Calculated properties

| crystal | symmetry | system | functional | remark | result | observed |
|---|---|---|---|---|---|---|
| BFe | - | (010)-oriented slab, about 7 Å thick, with Mn for the outermost Fe | WC | - | calculated electronic band gap 0.0 eV | - |
| 3R graphite (C) | - | freestanding sheet, 4 layers | rev-vdW-DF2 | - | cleaving energy 0.4 J/m^2 | - |
| GeHf5N8 | Pm | - | PBE | - | mass per unit volume 8.191 g/cm³; mean nearest-neighbour distance 2.009 angstrom; lattice constant a 8.106 angstrom; lattice constant b 3.504 angstrom; length of lattice vector c 8.596 angstrom; conventional unit-cell parameter β 116.6 deg | - |
| SrBiSbO6 | P312 | (11-20) surface, 8.2 Å film | HSE06@PBE | - | valence band maximum below the vacuum level 8.2 eV | - |
| InTe | P63/mmc | - | PBE+D3 | doubtful: it includes the strain energy of another functional's geometry | E_form -0.3 eV atom⁻¹ | InTe (I4/mcm): formation enthalpy -71.2 kJ/mol, or -0.369 eV/atom (298.15 K, direct synthesis in a calorimetric bomb) |
| α-MgH2 | P42/mnm | (001) surface, 9.0 Å film | HSE06@PBE | - | calculated smallest direct gap 5.131 eV | - |
| SnSeTe | P3m1 | sheet, 1 layer | LDA | - | mean density of states in a window of roughly ±0.2 eV centred on EF 0.430 states/eV per atom | - |
| CrHfN4Zr2 | R3m | - | LDA | - | mean density of states in a window of roughly ±0.4 eV centred on EF 0.305 states/eV per atom; spin polarization around the Fermi energy -18.98 %; largest local spin magnetic moment μ_spin 1.986 μB | - |
| HgO4S | Pmn21 | freestanding sheet, 1 layer | PBE+D3(BJ) | - | calculated electronic band gap 2.3 eV | bulk HgO4S (Pmn21): band gap 4.13 eV (298 K, UV-Vis-NIR transmittance) |
| CoCu(001) slab | P2/m | 6.1 Å film | r2SCAN | - | workfunction 4.8 eV | - |
| YScInN3 | Imm2 | Ge substituting for In, 1 in 5 | PBE | doubtful | total magnetic moment per cell 0.498 μB; largest local spin magnetic moment μ_spin 0.066 μB | - |
| ZnGeN2 | P21/c | - | HSE06@PBE | - | calculated smallest direct gap 2.934 eV | ZnGeN2 (Pna21): band gap 3.4 eV (photoluminescence) |